Compound & Symmetry & System & Functional & Remark & Highest zone-center phonon [cm-1] & measured \\
\hline
weberite-type TaLa$_{3}$O$_{7}$ & - & -0.5% uniaxial deformation along [100] & DFT-r2SCAN & without LO-TO splitting & 842 & - \\
NiSi & Pmmn & - & PET-OMAD-S (machine-learned potential) & without LO-TO splitting & 419 & NiSi (Pnma): highest zone-centre phonon 398 cm⁻¹ (film, Raman scattering at room temperature) \\
CoFe$_{2}$ & I4/mmm & 16 GPa & DFT-r2SCAN & without LO-TO splitting & 364 & - \\
SnSe$_{2}$ & I-42d & with the lattice vectors of GeSe$_{2}$ & DFT-PBEsol & without LO-TO splitting & 255 & - \\
SnZn$_{4}$Se$_{5}$ & I4/mmm & with the lattice vectors of Cd$_{4}$SnSe$_{5}$ & DFT-r2SCAN & without LO-TO splitting & 182 & - \\
Ir$_{7}$Ag & P4/mmm & (110)-plane biaxial strain: -1.5%, cell clamped out of plane & PET-OMat-S (machine-learned potential) & without LO-TO splitting & 212 & - \\
Al$_{2}$SiTe & I-42d & under +1.5% shear between [001] and [100] & DFT-r2SCAN & without LO-TO splitting & 470 & - \\
TiAgB & Cmcm & +2.4% biaxial strain in the (100) plane & DFT-r2SCAN & without LO-TO splitting & 774 & - \\